Computed values

When CuInTe2 (I-42d) (temperature: 300) is calculated with HSE06 hybrid DFT, the phonon thermal conductivity in the direction of highest conductivity at 300 K from HSE06 Boltzmann transport calculations is 6.99 W/(m·K), the HSE06-BTE average κ_lat at 300 K with no isotope scattering is 6.91 W/(m·K), the HSE06-BTE ratio of four-phonon to total scattering for heat-conducting modes at T = 300 K is 16.5 %, the mean free path above which phonons carry half of the heat at 300 K (Boltzmann transport, HSE06) is 125.3 nm, the κ_lat (a axis, 300 K, HSE06 BTE) is 6.78 W/(m·K) and the HSE06 phonon thermal conductivity in the b direction at 300 K from Boltzmann transport theory is 6.78 W/(m·K). Experiment gives it a thermal conductivity of 6.2 W/(m K) (295 K). When Br1 H1 Sr1 (P4/nmm) is calculated with r2SCAN+rVV10, the magnetic moment is 0.00 μB/atom. We ran r2SCAN meta-GGA on a (110) slab of Mn2 O5 Sc1 (Cmcm) and found that its surface energy γ is 0.72 J m⁻². We ran r2SCAN meta-GGA on Mg1 O6 Tb2 Ti1 (P2_1/c) and found that its shear modulus is 98 GPa and its Young's modulus is 249 GPa. When BiS2 (C2/m) is calculated with optB86b-vdW, the heat of formation is -0.35 eV/atom. When Cd2Ge2AsP3 (C2) is calculated with strained cells' stresses (r2SCAN), the input longitudinal modulus for the AMSET calculation is 119 GPa. When Al1 C3 Zr4 (P6_3/mmc) is calculated with r2SCAN meta-GGA, the ωp,mid/ωp,max (principal values) is 1, the solar absorptance αs (flat surface) is 50 %, the visible light transmission (VLT) at 200 nm film thickness is 0.00 %, the quasi-static Q_LSPR (−ε1/ε2) at 555 nm is 0.00, the spectral reflectance at 555 nm is 46 % and the reflectance difference between polarizations at 555 nm is 1 points. We ran r2SCAN meta-GGA on La2 Pt1 Zn1 (Fm-3m) and found that its mass density is 8.83 g/cm3, its energy relative to competing phases is 103 meV per atom, its crystal binding energy relative to isolated atoms is 4.46 eV/atom and its N(EF) is 0.72 per eV per atom. We ran Boltzmann equation in r2SCAN+U on As2 F2 O8 Sr1 V2 (P1) (remark: without scattering by spins) and found that its κ_lat anisotropy ratio (max/min) at 300 K from BTE calculations using r2SCAN with a Hubbard U correction is 1.57, its κ_lat along the lowest-conductivity axis (T = 300 K, BTE, r²SCAN+U) is 2.48 W/(m·K) and its average lattice thermal conductivity at 300 K (r2SCAN+U) is 3.25 W/(m·K). We ran phonons alone in r2SCAN, at 300 K on B4 C4 Nb7 (Immm) and found that its 300 K mean free path of conduction electrons is 9.7 nm and its phonon contribution to the electrical resistivity at 300 K is 27.87 μΩ·cm. When Cs2Li2As (P-3m1) is calculated with rev-vdW-DF2, the mass density is 3.02 g/cm3, the energy relative to competing phases is 34 meV per atom and the N(EF) is 0.36 per eV per atom. When Sb1 Se3 Y1 (R3m) is calculated with HSE06 hybrid DFT, the computed band gap Eg is 1.32 eV. We ran r2SCAN, with independent particles on CrB-type ZrAl (Cmcm) and found that its film extinction coefficient at 365 nm is 2.32 and its n_film(365 nm) is 2.78. When Ag2 Ge1 Hg1 S3 Se1 (Pmn2_1) is calculated with r2SCAN+rVV10, the magnetic moment is 0.00 μB/atom. When MgHg2Se2S (Cmc21) is calculated with HSE06 hybrid DFT, the κ_lat (a axis, 300 K, HSE06 BTE) is 0.92 W/(m·K), the HSE06 phonon thermal conductivity in the b direction at 300 K from Boltzmann transport theory is 0.98 W/(m·K), the lattice part of the thermal conductivity parallel to c at 300 K (Boltzmann transport theory, HSE06 hybrid DFT) is 1.12 W/(m·K), the mean free path above which phonons carry half of the heat at 300 K (Boltzmann transport, HSE06) is 80.6 nm, the HSE06-BTE average κ_lat at 300 K with no isotope scattering is 1.01 W/(m·K) and the HSE06-BTE ratio of four-phonon to total scattering for heat-conducting modes at T = 300 K is 33.0 %. When Rh5 Sc1 (Cmmm) is calculated with r2SCAN+rVV10, the magnetic moment is 0.00 μB/atom. We ran r2SCAN+rVV10 on Ni4Sb3Se5 (R3) and found that its heat of formation is -0.31 eV/atom. We ran r2SCAN+U on CuV4O11 (Cm) and found that its heat of formation is -2.09 eV/atom. When Sn1 Tl3 Zr12 (Im-3m) is calculated with r2SCAN meta-GGA, the shear modulus is 52 GPa and the Young's modulus is 134 GPa. When O3 Ra1 Si1 (R-3m) is calculated with r2SCAN meta-GGA, the V/N is 12.6 Å^3/atom. We ran strained cells' levels (r2SCAN, without spin-orbit coupling) on ordered Cd0.5Zn0.5Te0.5Se0.5 (R3m) and found that its valence-band deformation potential is 2.3 eV. When Al2SbP (I-42d) is calculated with r2SCAN meta-GGA, the κL along the highest-κ direction at 300 K (r2SCAN, BTE) is 32.11 W/(m·K). We ran the Bethe-Salpeter equation for an X-ray absorption spectrum (on r2SCAN's bands) on Al1 O4 Ta1 (Pbcn) (remark: at one of O's 2 sites) and found that its BSE absorption cross-section at the first O K-edge peak is 1.57 Mb. When CuAl2-type FeSn2 is calculated with r2SCAN meta-GGA, the mass density is 8.45 g/cm3, the energy relative to competing phases is 124 meV per atom, the crystal binding energy relative to isolated atoms is 3.60 eV/atom and the N(EF) is 0.18 per eV per atom. We ran r2SCAN meta-GGA on the (0001) surface of Ca2Ir3O8 (R-3m) and found that its work function Φ is 2.66 eV. When Ge1 In1 Na1 Se4 (I-4) is calculated with Kwant, on bands from HSE06 with spin-orbit coupling, the peak tunnelling current density under forward bias is -1 log₁₀ of A/cm², the tunnelling resistance at zero bias is -0.7 log₁₀ of Ω cm² and the reverse tunneling current at VR = 0.3 V is 1.3 log₁₀ of A/cm². When Ca8 Mn3 N8 (C2/m) is calculated with r2SCAN meta-GGA, the magnetic moment is 0.05 μB/atom. We ran r2SCAN+rVV10 on Pr2Tb3Ga4 (Pnma) and found that its mass density is 7.39 g/cm3, its energy relative to competing phases is -11 meV per atom and its N(EF) is 0.85 per eV per atom. When ordered Mg0.4Cd0.2Zn0.4S (I-4m2) is calculated with r2SCAN meta-GGA, the shear modulus is 24 GPa and the Young's modulus is 65 GPa. We ran a thermal average over PBEsol's bands (fitted to HSE06's, with spin-orbit coupling) on Al1 Te1 (P6_3/mmc) and found that its hole conductivity effective mass (HSE06 bands) is 0.391 m_e. When Co1 Ga1 Zn1 (Pmmm) is calculated with r2SCAN meta-GGA, the V/N is 14.7 Å^3/atom. We ran G0W0 with spin-orbit coupling on Lu3Sb5O12 (I-43m) and found that its computed band gap Eg is 4.88 eV.